First-principles data

PBEsol predicts that Co$_3$PtGeSi$_3$ (space group R3) (remark: doubtful: it includes the strain energy of another functional's geometry) has a formation energy of -0.49 eV per atom. PET-OMat-S (machine-learned potential) gives AlMo (space group Cmmm) a volume of 15.9 Å³ per atom. PBEsol gives InGa$_5$N$_6$ (space group Cm) (+4.5% biaxial strain parallel to (001), zero out-of-plane strain) a mean distance to the nearest neighbour of 2.007 Å, a shortest distance from N to its first shell of neighbours of 1.977 Å and a longest distance from N to its first shell of neighbours of 2.186 Å. r2SCAN predicts that Pt$_4$SiGe$_5$ (space group Imm2) has a formation energy of 0.00 eV per atom. EAM (force field) predicts that CoAgCu2 (space group Cmmm) has a lowest optical phonon at the zone centre (negative if imaginary) of 64.69 cm⁻¹. PET-OMat-S (machine-learned potential) predicts that NbBSn$_2$ (space group R3m) has a lowest optical phonon at the zone centre (negative if imaginary) of 52.48 cm⁻¹. PBEsol gives TiO$_2$ (space group P4$_2$/mnm) (fixed SnO$_2$ cell) a shear modulus (Hill average) of 78.87 GPa, a Young's modulus (Hill average) of 186.3 GPa, an elastic constant C11 of 145.5 GPa, an elastic constant C13 of 84.41 GPa and an elastic constant C33 of 250.9 GPa. When unstrained TiO2 (P42/mnm) is measured, the C13 is 147 GPa (single crystal, 300 K). When unstrained TiO2 (rutile, P42/mnm) is measured, the shear modulus is 111 GPa, the Young's modulus is 283 GPa (ceramic), the C11 is 271.43 GPa (single crystal, 298 K) and the C33 is 483.95 GPa (single crystal, 298 K). PBEsol predicts that SrCdAsF (space group P4/nmm) has a formation energy of -1.84 eV per atom. PET-OMAD-S (machine-learned potential) predicts that HfZr$_2$TaN$_4$ (space group P3m1) ((0001) plane strained biaxially by -0.5%) has a volume of 11.2 Å³ per atom. LDA gives Cd$_2$SeTe (space group P3m1) ((11$\bar{2}$0) plane strained biaxially by -1.5%) a lattice constant a of 4.368 Å, a lattice constant c of 7.098 Å, a density of 6.013 g/cm³, a mean distance to the nearest neighbour of 2.640 Å, a shortest distance from Te to its first shell of neighbours of 2.733 Å and a longest distance from Te to its first shell of neighbours of 2.768 Å. PBEsol gives MnFe$_2$Pt$_4$Ni$_5$ (space group Pmm2) a volume of 12.4 Å³ per atom. PET-MAD-S 1.6 (machine-learned potential) gives NbN (space group Fm$\bar{3}$m) a shear modulus (Hill average) of 74.43 GPa, a Young's modulus (Hill average) of 203.2 GPa, an elastic constant C11 of 560.5 GPa, an elastic constant C12 of 96.44 GPa, an elastic constant C44 of 26.06 GPa and a Poisson's ratio (Hill average) of 0.365. In the lab, NbN (Fm-3m) shows a shear modulus of 165 GPa (Voigt average of elastic constants measured by neutron scattering), a Young's modulus of 360 GPa (cubic, 298 K), a C11 of 608 GPa (295 K, neutron scattering), a C12 of 134 GPa (295 K, neutron scattering), a C44 of 117 GPa (295 K, neutron scattering) and a Poisson's ratio of 0.26 (sound velocity). r2SCAN predicts that Ag$_2$NiSiO$_4$ (space group Pc) has a largest spin moment on one atom of 1.680 μB. PBE predicts that Ru$_8$GeSi$_7$ (space group R3) (remark: doubtful: the gap is so narrow that the bands may be inverted) has a hole mass (harmonic mean over directions) of 1.340 m_e. PBE0@PBE predicts that a sheet of SnBiSbTe4 (+1.5% biaxial strain in its plane) has an electron affinity of 4.25 eV. r2SCAN+D3(BJ) gives Ge$_3$Si$_3$N$_8$ (space group Imm2) a calculated band gap of 2.57 eV. PET-OMat-S (machine-learned potential) gives Rb$_3$SbSe$_4$ (space group I$\bar{4}$2m) an elastic constant C44 of 2.18 GPa, a Poisson's ratio (Hill average) of 0.420, a longitudinal speed of sound in a polycrystal of 2.220 km/s, a transverse speed of sound in a polycrystal of 0.822 km/s and an elastic Debye temperature of 76.06 K. r2SCAN gives CsPt$_2$Se$_3$ (space group R$\bar{3}$m) a volume of 28.9 Å³ per atom. SevenNet-0 (machine-learned potential) gives niccolite (NiAs) (-2.4% biaxial strain parallel to (0001), zero out-of-plane strain) (remark: without LO-TO splitting) a highest zone-center phonon of 210 cm⁻¹. PBEsol predicts that Mg$_2$ZnO$_3$ (space group P6$_3$mc) has an energy relative to the P3m1 order with 17% unlike pairs of -2.657 meV/atom. PET-OMAD-S (machine-learned potential) predicts that Ga$_5$Sb$_4$Bi (space group I$\bar{4}$m2) (remark: without LO-TO splitting) has a highest zone-center phonon of 215 cm⁻¹. PET-OMat-S (machine-learned potential) gives CaYb (space group Pmmn) (remark: doubtful: it relaxed to a cell whose proportions differ from the given one's by over 8%; without LO-TO splitting) a highest zone-center phonon of 181 cm⁻¹. PBEsol gives 2H-ZnS (+0.75% strain applied along the [0001] axis) a volume of 19.3 Å³ per atom. In the lab, unstrained ZnS (P63mc) shows a volume of 19.81 Å³/atom (diffraction). PBEsol gives Cd4Se3Te (space group Cm) (+2.25% shear strain between [010] and [100]) (remark: doubtful: the gap is so narrow that the bands may be inverted) a hole mass (harmonic mean over directions) of 0.103 m_e. SevenNet-l3i5 (machine-learned potential) predicts that Ga5P4As (space group R3m) (+0.8% uniaxial strain along [1-100]) has an energy relative to the unstrained cell of 0.424 meV/atom and a uniaxial stress, positive in tension of 0.795 GPa. PBE0@PBE predicts that HfZrSi2O8 (space group I-4m2) has a calculated band gap of 7.71 eV. r2SCAN predicts that a two-dimensional (2D) nanosheet of Cu$_2$WS$_4$ (biaxial in-plane strain ε = +1%) has a calculated band gap of 1.74 eV. optB88-vdW gives rock-salt AlP (space group Fm-3m) a bulk modulus of 97 GPa. As measured, AlP (F-43m) has a bulk modulus of 95 GPa. PBE gives Ag$_2$SeTe (space group R$\bar{3}$m) a volume of 22.9 Å³ per atom. rSCAN predicts that BiSe (space group Fm$\bar{3}$m) (under 3 GPa) has a density of states within about 0.2 eV of the Fermi level of 0.720 states/eV per atom and a mean Fermi velocity of 10.44 10⁵ m/s. PBEsol predicts that K3Mo2O7I (space group P63/mmc) has a formation energy of -2.05 eV per atom. Stillinger-Weber (force field) predicts that HgZnS$_2$ (space group P3m1) has a lowest optical phonon at the zone centre (negative if imaginary) of 74.47 cm⁻¹.